TiCoRuSi in No. 216 was studied in r2SCAN meta-GGA, where its volume equals 12.6 Å^3/atom. Within r2SCAN meta-GGA, ScCo4B4 in No. 137 is found to have a volume of 9.2 Å^3/atom. Fr3CaMn2F9 in No. 164 was studied in r2SCAN+U, where its volume equals 17.5 Å^3/atom. tetragonal potassium hexabromotellurate(IV) was studied in r2SCAN+rVV10, where its volume equals 32.8 Å^3/atom. As measured, K2TeBr6 (Fm-3m) has a volume of 34.47 Å³/atom (diffraction). YCo2CP in Cmcm was studied in r2SCAN meta-GGA, where its volume equals 12.5 Å^3/atom. CuNpCl6 in C2/m was studied in r2SCAN+rVV10, where its volume equals 25.6 Å^3/atom. Ti2VCo3 in P-3m1 was studied in r2SCAN meta-GGA, where its volume equals 12.9 Å^3/atom. Within r2SCAN+rVV10, Cs2CuCl3F in No. 71 is found to have a volume of 27.2 Å^3/atom.